Computed values

When tetragonal FeSrNSe₂ (P4/mmm) is calculated with DFT (PBE), the formation energy is -0.45 eV per atom.
When BaPbH6 (R-3m) (at 8 GPa) is calculated with DFT (PBEsol), the volume is 11.1 Å³ per atom.
We ran PET-MAD-S 1.6 (machine-learned potential) on KHfPBr2 (P-6m2) and found that its elastic constant C44 is 19.60 GPa and its Poisson's ratio (Hill average) is 0.384.
We ran DFT (r2SCAN) on trigonal TaSSe (P3̄m1) (P-3m1 order with 10% unlike pairs) (remark: doubtful) and found that its density of states within about 0.4 eV of the Fermi level is 0.612 states/eV per atom.
We ran DFT (r2SCAN) on cubic niobium nitride (NbN) (Fm3̄m) and found that its density of states within about 0.2 eV of the Fermi level is 0.433 states/eV per atom and its mean Fermi velocity is 8.980 10⁵ m/s.
We ran DFT-LDA on TiOHCl (Pmm2) (+1.6% biaxial strain in the (001) plane) (remark: doubtful) and found that its energy relative to the unstrained cell is 4.514 meV/atom and its mean in-plane stress, positive in tension is 3.920 GPa.
We ran DFT (PBEsol) on monoclinic ordered Hf₀.₅Zr₀.₅O₂ (Pc) (-1% biaxial strain in the (001) plane) and found that its mean electron effective mass is 1.67 electron masses.
We ran DFT (PBEsol) on monoclinic ordered Ge₀.₅Si₀.₅O₂ (P2₁/c) (-1.5% uniaxial strain along [001]) and found that its hole mass (harmonic mean over directions) is 1.282 m_e, its energy relative to the unstrained cell is 2.049 meV/atom and its uniaxial stress, positive in tension is -4.766 GPa.
We ran hybrid DFT (HSE06) on CdAl2Se4 (Fd-3m) and found that its computed smallest direct gap is 2.298 eV. Measurements on CdAl2Se4 (I-4) find a band gap of 3.08 eV (13 K, optical energy gap).
We ran LAK on tetragonal cadmium tin selenide (CdSnSe₂) (P4mm) (remark: doubtful) and found that its density of states within about 0.2 eV of the Fermi level is 0.087 states/eV per atom.
When gamma-Ge3N4 (Fd-3m) (-1% uniaxial strain along [110]) is calculated with hybrid DFT (HSE06), the computed band gap is 3.17 eV.
We ran HSE06@PBE on rhombohedral ordered Mg₀.₅Zn₀.₅O (R3m) (-1.6% biaxial strain in the (0001) plane) and found that its computed band gap is 3.38 eV. Experimentally, Mg0.5Zn0.5O (alloy) has a band gap of 4.5 eV (film, metastable solid solution).
We ran MACE-MPA-0 (machine-learned potential) on rhombohedral chromium molybdenum nitride (CrMoN₂) (R3̄m) (remark: not the ground state; doubtful: it relaxed to a cell whose proportions differ from the given one's by over 8%) and found that its bulk modulus is 220 GPa.
We ran GW (G0W0 from PBE) on cubic copper oxide (Cu₂O) (Pn3̄m) and found that its computed smallest direct gap is 1.211 eV. In experiments on it, the band gap is 2.1 eV (cuprite).
When cubic HgSO₄ (F4̄3m) is calculated with MACE-MPA-0 (machine-learned potential), the volume is 26.3 Å³ per atom. In the lab, HgSO4 (Pmn21) shows a volume of 12.59 Å³/atom (diffraction).
We ran DFT (PBEsol) on tetragonal hafnium tin oxide (Hf₃SnO₈) (I4̄2m) (remark: without LO-TO splitting) and found that its highest zone-center phonon frequency is 705 cm⁻¹.
We ran DFT (PBEsol) on tetragonal GeS2 (I-42d) (-0.5% biaxial strain in the (110) plane) and found that its volume is 23.3 Å³ per atom. When unstrained GeS2 (I-42d) is measured, the volume is 22.88 Å³/atom (diffraction).
We ran DFT (PBE) on hexagonal intermetallic Sc₉V₄Fe (P6₃/mmc) and found that its largest spin moment on one atom is 0.600 μB.
We ran DFT (PBEsol) on monoclinic scandium gallium oxide (ScGaO₃) (C2/m) and found that its density is 4.917 g/cm³, its mean distance to the nearest neighbour is 1.952 Å, its lattice constant a is 11.06 Å, its lattice constant b is 3.072 Å, its lattice constant c is 6.696 Å and its β of the conventional cell is 105.1 °.
We ran r²SCAN+D3(BJ)-ATM on hexagonal intermetallic DyZnTl (P6₃/mmc) and found that its density of states within about 0.2 eV of the Fermi level is 1.296 states/eV per atom, its spin polarisation near the Fermi level is -67.96 % and its largest spin moment on one atom is 4.921 μB.
We ran PET-OMat-S (machine-learned potential) on orthorhombic platinum nickel germanide (PtNiGe) (Pmn2₁) and found that its bulk modulus is 152 GPa.
We ran PET-OMat-S+D3(BJ) (machine-learned potential) on CaReH9 (P63/mmc) and found that its elastic constant C44 is 5.86 GPa.
We ran PET-OMat-S (machine-learned potential) on Cs6CdZnCl10 (I-42m) and found that its shear modulus (Hill average) is 5.38 GPa, its Young's modulus (Hill average) is 13.78 GPa, its elastic constant C11 is 14.49 GPa, its elastic constant C12 is 6.91 GPa, its elastic constant C13 is 8.73 GPa and its elastic constant C33 is 17.38 GPa.
We ran DFT (PBEsol) on monoclinic ordered Ta₀.₂₅Nb₀.₇₅P (C2) (-3% biaxial strain in the (010) plane) and found that its computed band gap is 0.00 eV.
We ran MACE-MPA-0 (machine-learned potential) on cubic cobalt lanthanum boride (Co₃LaB) (Pm3̄m) (remark: without LO-TO splitting) and found that its highest zone-center phonon frequency is 550 cm⁻¹.
When rhombohedral chromium gallium oxide (CrGaO₃) (R32) (+1.5% biaxial strain in the (0001) plane) is calculated with DFT (PBEsol) (remark: doubtful), the hole mass (harmonic mean over directions) is 3.425 m_e.
When cubic hafnium oxide (HfO₂) (Pa3̄) is calculated with DFT (r2SCAN), the volume is 11.3 Å³ per atom. Experiment gives HfO2 (P21/c) a volume of 11.53 Å³/atom (diffraction).
We ran DFT (PBEsol) on cubic Fe (Fm3̄m) (+1.6% biaxial strain in the (001) plane) (remark: doubtful) and found that its density of states within about 0.2 eV of the Fermi level is 1.660 states/eV per atom, its mean Fermi velocity is 3.674 10⁵ m/s, its energy relative to the unstrained cell is 7.035 meV/atom and its mean in-plane stress, positive in tension is 7.256 GPa.
We ran DFT (PBEsol) on tetragonal rubidium lead iodide (RbPb₂I₅) (I4/mcm) and found that its volume is 37.9 Å³ per atom.
When TaNb2VO10 (Pm) is calculated with DFT (r2SCAN), the computed smallest direct gap is 1.967 eV.
When Ga3Al2As5 (I-4m2) is calculated with DFT (PBE), the lowest optical phonon at the zone centre (negative if imaginary) is 61.10 cm⁻¹.
We ran SevenNet-0 (machine-learned potential) on rhombohedral ordered Cd₀.₂Zn₀.₈S (R3m) and found that its formation energy is -0.76 eV per atom.